Within PBE, InGaBi2 (R3m) is found to have a density ρ of 6.784 g/cm^3, a ⟨dNN⟩ of 2.839 Å, a unit-cell parameter a of 4.701 Å, a unit cell dimension c of 23.11 Å and a ⟨dNN⟩ (Bi site, 4-fold coordination) of 2.884 Å.
Within r2SCAN, an ultrathin sheet of ordered Hf0.25Zr0.75Se1.5S0.5 is found to have an E_vac − E_CBM of 5.22 eV.
Within PBE+D3(BJ), WMoTa2S8 (P3m1) (-1.5% biaxial strain in the (0001) plane) is found to have a volume of 17.6 Å3/atom.
Cr2Cl5 (C2/c) was studied in WC (remark: doubtful: it includes the strain energy of another functional's geometry), where its E_form equals -0.94 eV per atom.
Pb2HfTiO6 (P4mm) (-2% biaxial strain in the (001) plane) was studied in PBEsol, where its out-of-plane strain normal to (001) equals 3.561 %.
trigonal Zn5MgO6 (P31m) (-2.25% biaxial (0001) strain at constant perpendicular cell length) was studied in SevenNet-l3i5+D3(BJ) (machine-learned potential), where its strain energy equals 12.23 meV atom⁻¹ and its mean in-plane stress σ∥ (positive = tensile) equals -7.520 GPa.
Within LDA, rhombohedral ordered Sn0.3Si0.7 (R3m) (-2.4% biaxial (0001) strain at constant perpendicular cell length) is found to have a calculated band gap of 0.00 eV.
Experimentally, ZnSe (F-43m) has a volume of 22.76 Å³/atom (diffraction). Within RPBE, ZnSe is found to have a volume of 24.5 Å3/atom.